Calculated properties

Task: estimate the HSE06 result for Cd₄Ca₄Si₃Ge in I4mm, tetragonal.
Answer: energy of mixing from CaCdGe and CaCdSi in the P4/nmm structure 0.241 meV/atom

Task: estimate the AFQMC result for B3 beryllium sulfide (P = 4.5 GPa).
Answer: volume 14 Å³ per atom

In the lab, RhHgF6 (R-3) shows a = 5.133 Å (LiSbF6 type).
Task: estimate the r2SCAN result for RhHgF₆ in R3̄, rhombohedral.
Answer: lattice constant a 5.147 Å, lattice constant c 14.64 Å, density 6.193 g/cm³ and mean distance to the nearest neighbour 1.965 Å

Q: What does r2SCAN give for Zn₃Hg₂Pt in P4/mmm, tetragonal?
A: The density is 12.81 g/cm³, the mean distance to the nearest neighbour is 2.788 Å, the lattice constant a is 3.009 Å, the lattice constant c is 11.34 Å and the mean distance from the Hg site to its 12 nearest neighbours is 2.975 Å.

Experimentally, unstrained AlPS4 (P222) has a volume of 23.99 Å³/atom (diffraction).
Task: estimate the PET-OMAD-S (machine-learned potential) result for aluminum thiophosphate in I4̄, tetragonal (-1% (001) biaxial strain).
Answer: volume 22 Å³ per atom

Q: What does MACE-MPA-0 (machine-learned potential) give for CdAgLiSiSe₃Te in P1, triclinic?
A: The formation energy is -0.5 eV per atom.

Task: estimate the MACE-MPA-0 (machine-learned potential) result for Cs3Au2Cl2Br3 in I4/mmm.
Answer: formation energy -1.2 eV per atom

Task: estimate the rigid-ion Morse (force field) result for LiScSn2O6 in R3.
Answer: shear modulus (Hill average) 92.75 GPa, Young's modulus (Hill average) 233.7 GPa, elastic constant C11 291.7 GPa, elastic constant C12 103.1 GPa, elastic constant C13 102.5 GPa and elastic constant C33 262.1 GPa